BeMg3Te4 (Cm) (-1% uniaxial strain along [010]) was studied in r2SCAN, where its lattice parameter a equals 14.73 Å, its length of lattice vector b equals 4.346 Å, its c-axis length equals 7.750 Å, its mass per unit volume equals 4.015 g/cm³, its mean nearest-neighbour distance equals 2.625 Å and its shortest Mg nearest-neighbour distance equals 2.745 Å. Within PET-OMat-S (machine-learned potential), In2BNSb2 (Cm) is found to have a ΔEf of 0.13 eV atom⁻¹. NbNi2 (Immm) was studied in PBEsol, where its polycrystalline transverse sound velocity equals 2.720 km s⁻¹ and its Debye temperature from elastic wave velocities equals 391.5 K. Ti2NbC2Si (P6_3mc) was studied in r2SCAN, where its mass per unit volume equals 5.431 g/cm³, its mean nearest-neighbour distance equals 2.232 Å, its lattice parameter a equals 3.086 Å, its c-axis length equals 17.85 Å and its average distance from the Nb site to its 3 nearest neighbors equals 2.172 Å. Within r2SCAN, Zr2Cu2Ag2InAl (P-4m2) is found to have a ΔEf of -0.21 eV atom⁻¹. Within PBEsol, calcite-type ZnCO3 (-1% biaxial strain in the (11-20) plane) is found to have a mean atomic volume of 9.2 Å3/atom. In the lab, unstrained ZnCO3 (R-3c) shows a volume of 9.39 Å³/atom (diffraction). Within r2SCAN, Sc2PdAg (P4/mmm) is found to have a ΔEf of -0.60 eV atom⁻¹. VW3Se7Te (P3m1) was studied in rVV10, where its c13 equals 14.09 GPa, its c33 equals 54.37 GPa, its c44 equals 13.42 GPa, its maximum atom-resolved spin moment equals 0.912 μ_B and its isotropic Poisson ratio (VRH) equals 0.239. Within r2SCAN, LaInTe2 (R3m) (+1% uniaxial strain along [11-20]) (remark: without LO-TO splitting) is found to have a highest-frequency Γ mode without LO–TO splitting of 132 cm⁻¹. Within optB88-vdW, Sc2N (R-3m) (remark: doubtful: it includes the strain energy of another functional's geometry) is found to have a ΔEf of -1.62 eV atom⁻¹. Within SevenNet-0 (machine-learned potential), SrPtNi (Imma) is found to have a lowest q = 0 optical phonon frequency ν_opt (minus sign if imaginary) of 61.21 cm⁻¹. Ta5Co (Cmmm) was studied in HSEsol, where its lowest q = 0 optical phonon frequency ν_opt (minus sign if imaginary) equals 105.4 cm⁻¹.